Computed values

RuCuCo (P3m1)
functional: MACE-MPA-0 (machine-learned potential)
Hill-averaged shear modulus GH: 91.13 GPa
Young's modulus (Voigt–Reuss–Hill average): 236.5 GPa
second-order elastic constant C11: 352.8 GPa
second-order elastic constant C12: 142.9 GPa
second-order elastic constant C13: 107.7 GPa
second-order elastic constant C33: 334.1 GPa

LaLuNi2O6 (Imm2), spins alternating (110) planes
functional: GGA-PBEsol
DOS within ~0.2 eV of EF: 0.391 states/eV per atom
total energy relative to the FM-initialised calculation: 1.17 meV per Ni atom

CdI2-type ZrSe2, at the lattice parameters of SnSe2
functional: LDA
lowest zone-center optical phonon frequency (negative if imaginary): 115.9 cm-1

Ag2ClI (P3m1, #156)
functional: PET-MAD-S 1.6 (machine-learned potential)
lowest zone-center optical phonon frequency (negative if imaginary): 11.97 cm-1

NbTa2VO8 (Pm, #6)
functional: GGA-PBEsol
lattice parameter a: 4.789 Å
lattice parameter b: 2.951 Å
unit-cell parameter c: 9.609 Å
D_calc: 7.749 g/cm3
average nearest-neighbor distance ⟨dNN⟩: 1.962 Å
conventional-cell β: 90.34 degrees

VTiHfN3 (P-3m1, #164), P-3m1-ordered, unlike-pair fraction 33%
functional: GGA-PBE
remark: doubtful: it includes the strain energy of another functional's geometry
relative energy vs. P3m1 ordering: 1.399 meV per atom

VMoSr2O6 (P4/mmm, #123)
functional: LDA
computed Eg: 0.00 eV

cubic CdS (F-43m, #216), P = 4 GPa
functional: LDA+SOC
harmonic average of the effective mass of holes over crystal directions: 0.265 m_e
measured: CdS (P63mc) at ambient pressure: hole mass 0.8 m_e (density-of-states)

Bi2CrNiO6 (P4mm)
functional: GGA-PBEsol
net spin moment: 0.39 μB/atom

NbLiNaO2 (P3m1, #156)
functional: MACE-MPA-0 (machine-learned potential)
bulk modulus B: 79 GPa

MoSnS2Se2 (P-6m2, #187), +3% isotropic strain within the (0001) plane
functional: rev-vdW-DF2
lattice parameter a: 3.564 Å
unit-cell parameter c: 12.16 Å
D_calc: 5.419 g/cm3
average nearest-neighbor distance ⟨dNN⟩: 2.614 Å
minimum distance from Sn to its nearest neighbors: 2.624 Å
longest Sn–X distance (X = first-shell neighbor): 2.624 Å

GaAlO3 (Cm), +1.2% shear strain between [001] and [010]
functional: GGA-PBE
harmonic average of the effective mass of holes over crystal directions: 3.617 m_e
E_strain: 0.227 meV per atom
shear stress component: 0.595 GPa

YTi2NbO8 (I-4)
functional: MACE-MPA-0 (machine-learned potential)
lowest zone-center optical phonon frequency (negative if imaginary): 76.35 cm-1

Nb2O5 (I4/mmm, #139), P = 2 GPa
functional: r²SCAN
computed Eg: 1.47 eV
measured: Nb2O5 (phase not stated) at ambient pressure: band gap 3.4 eV (approximate)

CuMgO2 (P4mm, #99)
functional: rev-vdW-DF2
lowest zone-center optical phonon frequency (negative if imaginary): -218.9 cm-1

HgCdS2 (P3m1, #156), (10-10) in-plane biaxial strain of -3.6%, no out-of-plane cell relaxation
functional: GGA-PBEsol
remark: without LO-TO splitting
highest optical phonon frequency at Γ: 322 cm-1

Zn4CdS5 (I-4m2, #119), at the lattice parameters of CdZn4Se5
functional: HSE
computed lowest direct band-gap energy E_dir: 2.262 eV
measured: Zn4CdS5 (alloy, F-43m): band gap 3.25 eV (film, 190 nm, optical absorption)

TaBe12 (I4/mmm, #139)
functional: GGA-PBEsol
D_calc: 4.277 g/cm3
average nearest-neighbor distance ⟨dNN⟩: 2.164 Å
lattice parameter a: 7.299 Å
unit-cell parameter c: 4.214 Å
average distance from the Ta site to its 20 nearest neighbors: 2.679 Å
measured: density 4.2 g/cm³ (ceramic, 298 K), a = 7.334, c = 4.267 Å (ThMn12 type)

Ga8P7As (F-43m, #216)
functional: HSE03
computed Eg: 1.96 eV

LaYPt4Pb4 (P4mm)
functional: GGA-PBEsol
formation energy per atom: -0.44 eV atom⁻¹

C3Si5 (Cmm2, #35)
functional: LDA
remark: doubtful: it includes the strain energy of another functional's geometry
formation energy per atom: 0.45 eV atom⁻¹

BaCdC2O6 (R-3m)
functional: HSE06@PBE
computed lowest direct band-gap energy E_dir: 4.847 eV

Al3Ni2Co2 (R-3m, #166), -1.2% isotropic strain within the (0001) plane
functional: GGA-PBEsol
remark: doubtful
net spin moment: 0.41 μB/atom

ScBiSTe2, 2D sheet
functional: HSE
remark: doubtful
EA: 4.88 eV

MgZn5O6 (P3m1)
functional: HSE06@PBE
computed lowest direct band-gap energy E_dir: 2.818 eV

NiMnNa2O4 (I-4m2, #119), -0.8% isotropic strain within the (100) plane
functional: GGA-PBEsol
DOS within ~0.2 eV of EF: 0.266 states/eV per atom
spin polarization near the Fermi level: 24.58 %
largest atomic spin magnetic moment: 3.270 μ_B
E_strain: 1.148 meV per atom
mean in-plane stress σ∥ (positive = tensile): -2.087 GPa

Ge7Si (P3m1), +1% biaxial strain in the (0001) plane
functional: Tersoff (force field)
remark: without LO-TO splitting
highest optical phonon frequency at Γ: 420 cm-1

Pt3S2Se4 (P-3m1, #164)
functional: PBE+D3(BJ)
lattice parameter a: 3.706 Å
unit-cell parameter c: 14.32 Å
D_calc: 9.407 g/cm3
average nearest-neighbor distance ⟨dNN⟩: 2.476 Å

CoRh (P-6m2, #187), +1% isotropic strain within the (11-20) plane
functional: GGA-PBE
net spin moment: 1.25 μB/atom

Fe4AsPCl2 (P4mm), spins alternating (100) planes
functional: PBE+D3(BJ)
mean atomic volume: 16.8 Å³/atom

MnTiSr2O6 (P4/mmm, #123), -1.6% isotropic strain within the (001) plane
functional: GGA-PBEsol
remark: not the ground state
lattice parameter a: 3.795 Å
unit-cell parameter c: 7.730 Å
D_calc: 5.577 g/cm3
average nearest-neighbor distance ⟨dNN⟩: 2.049 Å
minimum distance from O to its nearest neighbors: 1.887 Å
longest O–X distance (X = first-shell neighbor): 1.978 Å

K4Ag2AsBi (Amm2)
functional: TPSS
remark: doubtful: it includes the strain energy of another functional's geometry
formation energy per atom: -0.32 eV atom⁻¹